Simulation summary

r2SCAN shifted to the HSE06 gap run on Th(TeO3)2 (P21/c) finished: n(589 nm, E ⊥ ab) = 2.00, index of refraction along b at a wavelength of 589 nm = 2.07, refractive index at 589 nm for light polarized along a = 2.09
r2SCAN+rVV10 shifted to the HSE06 gap run on monoclinic C3H6Br2Cu2N6 (P21/m, monoclinic) finished: n(589 nm) at 29° from the a axis = 1.76, index of refraction at 589 nm for light polarized 20° from the c-axis = 1.96, index of refraction along b at a wavelength of 589 nm = 1.99
r2SCAN shifted to the HSE06 gap run on monoclinic PbSeO3 (P21/c, monoclinic) finished: index of refraction at 589 nm for light polarized 37° from the c-axis = 2.11, index of refraction along b at a wavelength of 589 nm = 2.11, n(589 nm) at 51° from the a axis = 2.18; vs observed: PbSeO3 (P21/m): refractive index = 2.14 (mineral optics)
r2SCAN+U shifted to the HSE06 gap run on monoclinic LaY3Ti4O12 (Pm, monoclinic) finished: index of refraction along b at a wavelength of 589 nm = 2.33, n(589 nm) at 42° from the a axis = 2.50, index of refraction at 589 nm for light polarized 42° from the c-axis = 2.59